Calculated properties

1. ordered InTe0.25Se0.25S0.5, sheet: optB86b-vdW CBM effective mass 0.20 m₀
2. CuCs2F6 (#225): PW91 magnetic moment 0.11 μB per atom
3. InAlO3 (R32), -1.2% biaxial strain in the (10-10) plane: PBEsol theoretical VBM–CBM gap 2.32 eV
4. NbKO3 (#221): CHGNet 0.3.0 (machine-learned potential) mean atomic volume 13.4 A^3/atom; vs experimental value: NbKO3 (P4mm): volume 12.98 Å³/atom (diffraction)
5. TaVSn2S6TeSe (P3m1): rVV10 mean atomic volume 23.2 A^3/atom
6. Ga2InScO6 (#146), (0001)-plane biaxial strain: +0.8%: PBEsol (remark: doubtful) reciprocal of the direction-averaged inverse hole effective mass 2.761 m₀
7. IrRu (#187): PBEsol a 2.705 angstrom, lattice parameter c 4.317 angstrom, crystallographic density Dx 17.81 g/cm3, mean nearest-neighbour distance 2.664 angstrom
8. ordered Hf0.5Zr0.5SnS4 (#156): PBE+D3(BJ) reciprocal of the direction-averaged inverse hole effective mass 0.829 m₀, polycrystalline shear modulus in the Voigt-Reuss-Hill approximation 22.95 GPa, Hill-averaged Young's modulus 57.10 GPa, elastic modulus C11 132.9 GPa, elastic modulus C12 30.20 GPa
9. ordered In0.5Ga0.5Te (#140), +0.8% [001] uniaxial strain: PET-OMAD-S (machine-learned potential) (remark: without LO-TO splitting) top zone-centre optical mode 210 cm⁻¹
10. ordered Rb0.5K0.5Br0.5I0.5 (#123), under biaxial strain of +3.6% in the (001) plane, other dimensions fixed: PBE+D3 theoretical VBM–CBM gap 3.73 eV
11. CdSnGe2O7 (C2): PBEsol CBM effective mass 0.24 m₀
12. ordered Cs0.5K0.5SnCl3 (#123): PBEsol CBM effective mass 0.14 m₀
13. AuI (#138), (001)-plane biaxial strain: +3%: PET-OMat-S+D3(BJ) (machine-learned potential) E_strain 2.915 meV per atom, average in-plane stress (tensile positive) 0.427 GPa
14. L12 Al3Lu: PET-OMAD-S (machine-learned potential) frequency of the lowest Γ-point optical mode (negative values denote imaginary frequencies) 151.9 cm⁻¹
15. ZrSi2N4 (#6), +2% [100] uniaxial strain: PBE maximum distance from Si to its first-shell neighbors 1.856 angstrom, average transverse strain -0.436 %
16. Ba2ScTaO6 (P4/mmm), +1.5% uniaxial strain along [100]: rSCAN E_strain 2.526 meV per atom, uniaxial stress σ (positive in tension) 4.045 GPa
17. ordered Si0.5Ge0.5 (#186), P63mc symmetry prior to optimization: GW (G0W0 from PBE) theoretical VBM–CBM gap 0.69 eV; vs experimental value: Si0.5Ge0.5 (alloy, amorphous): optical gap 1.43 eV (film, hydrogenated a-Si,Ge:H, about 50 at.% Ge, magnetron sputtered, Tauc plot)
18. FeLaSi (#129): r²SCAN mean atomic volume 20.1 A^3/atom
19. CrCuKN2 (#115): PBE enthalpy of formation 0.02 eV per atom
20. TiCrN2 (#123), -3% [001] uniaxial strain: PET-OMat-S (machine-learned potential) mean atomic volume 9.1 A^3/atom
21. KTaS3 (R3m), at 6 GPa: r²SCAN volume change -7.834 %
22. Cr8NiCd3O16 (#8): PBE+U enthalpy of formation -2.11 eV per atom
23. GaBi3O6 (#146): MACE-MPA-0+D3(BJ) (machine-learned potential) elastic modulus C44 23.28 GPa, VRH Poisson's ratio 0.410, speed of sound (longitudinal, polycrystalline) 3.572 km s⁻¹, shear sound speed (polycrystalline) 1.393 km s⁻¹, Debye temperature from elastic constants 191.9 K
24. CdHgAsF (P-6m2): LDA (remark: doubtful: it includes the strain energy of another functional's geometry) enthalpy of formation -0.72 eV per atom